Task: estimate the revPBE result for TiCu (P-6m2).
Answer: atomic volume 15.0 Å^3/atom
Experimentally, TiCu (P4/mmm) has a volume of 14.08 Å³/atom (diffraction).

Task: estimate the PBE result for V17Au3Sn6 (P31m).
Answer: atomic volume 15.9 Å^3/atom

Task: estimate the PBE result for ordered Cd0.5Hg0.5S (P4/mmm) (keeping the MgHgS2 lattice) (remark: without LO-TO splitting).
Answer: top zone-centre optical mode 261 cm-1

Q: What does PBEsol give for WMoSi4 (Cmmm) (remark: doubtful)?
A: The density of states N(E) averaged over approximately EF ± 0.2 eV is 0.088 states/eV per atom.

Q: What does PET-OMat-S (machine-learned potential) give for Au5 Bi1 (R32) (remark: without LO-TO splitting)?
A: The top zone-centre optical mode is 125 cm-1.

Task: estimate the PET-OMAD-S (machine-learned potential) result for SnGe (F-43m).
Answer: atomic volume 28.5 Å^3/atom

Q: What does PBE give for La3 Mn4 Si4 Y1 (P4mm)?
A: The formation energy is -0.51 eV/atom.

Task: estimate the PBEsol result for Bi2 Hg3 (Pn-3m).
Answer: density of states N(E) averaged over approximately EF ± 0.2 eV 0.451 states/eV per atom

Task: estimate the PBE result for VTaNbC3 (I4mm).
Answer: computed electronic band gap 0.00 eV

Task: estimate the PBEsol result for 24R-SiC ((0001) plane strained biaxially by +1.5%).
Answer: hole eff. mass (directional harmonic avg.) 0.514 m0, E(ε) − E(0) 8.289 meV/atom and average in-plane stress (tensile positive) 8.385 GPa
Measurements on unstrained SiC (6H, P63mc) find a hole mass of 1 m_e.

Task: estimate the PBEsol result for cubic KGeI3 (remark: doubtful: the gap is so narrow that the bands may be inverted).
Answer: hole eff. mass (directional harmonic avg.) 0.026 m0

Task: estimate the HSE06 result for Cd4 Hg2 Se3 Te3 (P3m1).
Answer: computed electronic band gap 0.19 eV

Task: estimate the PET-OMAD-S (machine-learned potential) result for Al1 Ga1 In1 O6 Sc1 (R3) ((0001) plane strained biaxially by +1.5%).
Answer: atomic volume 10.6 Å^3/atom

Task: estimate the SevenNet-0 (machine-learned potential) result for Li1 Nb1 S2 (P-6m2) ((0001)-plane biaxial strain: -1.5%, cell clamped out of plane).
Answer: E(ε) − E(0) 3.054 meV/atom and average in-plane stress (tensile positive) -2.143 GPa

Task: estimate the LDA result for MgCr2O4 (I41/amd) (+3% biaxial strain in the (001) plane).
Answer: hole eff. mass (directional harmonic avg.) 2.264 m0 and maximum spin magnetic moment on a single atom 2.925 μ_B
In experiments on unstrained MgCr2O4 (I41/amd), the ordered moment is 1.94 μB (for Cr, neutron diffraction).

Q: What does PET-OMat-S (machine-learned potential) give for As1 Ga1 In1 N1 (P3m1)?
A: The atomic volume is 19.5 Å^3/atom.